When Fe4Ir2GaSn (P-4m2) is calculated with PBEsol+SOC, the magnetic moment is 1.28 μB per atom.
When FePdNi (Imm2) is calculated with PBEsol, the magnetic moment is 1.23 μB per atom.
We ran r²SCAN on Ba2FePbO6 (Fm-3m) (at 6 GPa) (remark: not the ground state) and found that its magnetic moment is 0.40 μB per atom.
We ran HSE06 on NaCrHfTe4 (Cm) and found that its magnetic moment is 0.43 μB per atom.
When Mn3Sn2 (Pnma) (-1.5% (001) biaxial strain) is calculated with mTASK, the magnetic moment is 2.10 μB per atom.
We ran PBEsol on VRu5ZrN7 (R3m) (on the lattice of VTi5ZrN7) and found that its magnetic moment is 0.10 μB per atom.
When MoVTe4 (P-3m1) (+1% (0001) biaxial strain) is calculated with r2SCAN+rVV10, the magnetic moment is 0.17 μB per atom.
When MnIr2Al3 (P4/mmm) (-3.6% biaxial strain in the (110) plane) is calculated with r²SCAN, the magnetic moment is 0.41 μB per atom.
We ran HSE06 on MnCu2Ga (Fm-3m) (initial space group: Fm-3m) and found that its magnetic moment is 1.02 μB per atom.
When W2Fe3As (P63/mmc) (↑↑ spin arrangement) is calculated with PBEsol+SOC, the magnetic moment is 0.56 μB per atom.
We ran HSE06 on NiVO4 (P2/c) ([010] axis strained uniaxially by -0.75%) and found that its magnetic moment is 0.17 μB per atom.
We ran PBEsol+SOC on Mn2Co3Ga (P-3m1) and found that its magnetic moment is 1.33 μB per atom.
When Nb2Co3Zn2 (R-3m) (in the ferromagnetic phase) is calculated with HISS, the magnetic moment is 0.15 μB per atom.
We ran MGGAC on Ba2MnTaO6 (Fm-3m) (in the Ba2YbTaO6 lattice) and found that its magnetic moment is 0.40 μB per atom.
We ran r²SCAN on MnN (manganese mononitride) (I4/mmm) (-1% (100) biaxial strain) and found that its magnetic moment is 0.00 μB per atom.
When Pd6CoAl2 (Fmmm) (+1% (001) biaxial strain) is calculated with r²SCAN (remark: doubtful: the cells may be in different spin or electronic states, so their differences needn't come from the stated change), the magnetic moment is 0.27 μB per atom.
When PtPdNi5 (Imm2) (in the CoPdNi5 lattice) is calculated with PBEsol, the magnetic moment is 0.54 μB per atom.
We ran PBEsol on BaOsPtO6 (P-31c) and found that its magnetic moment is 0.22 μB per atom.
When BaMn2PSb (I4mm) (in the ferromagnetic phase) is calculated with WC, the magnetic moment is 0.68 μB per atom.
When Ce2Ir3PdSi4 (P-4m2) (P = 2.5 GPa) is calculated with PBEsol (remark: doubtful), the magnetic moment is 0.06 μB per atom.
When Nb2Fe3 (I4/mmm) is calculated with r²SCAN, the magnetic moment is 1.00 μB per atom.
We ran optPBE-vdW on Ca2RuCu3O6 (C2/m) and found that its magnetic moment is 0.23 μB per atom.
When VMn3Pd12 (P4/mmm) is calculated with r²SCAN, the magnetic moment is 0.96 μB per atom.
When VMnFeGa (F-43m) is calculated with WC, the magnetic moment is 0.23 μB per atom. In experiments on VMnFeGa (alloy, disordered L2_1-type Heusler, Fe/Mn mixed 50:50, Fm-3m), the saturation moment per atom is 0.23 μB (5 K, isothermal magnetization).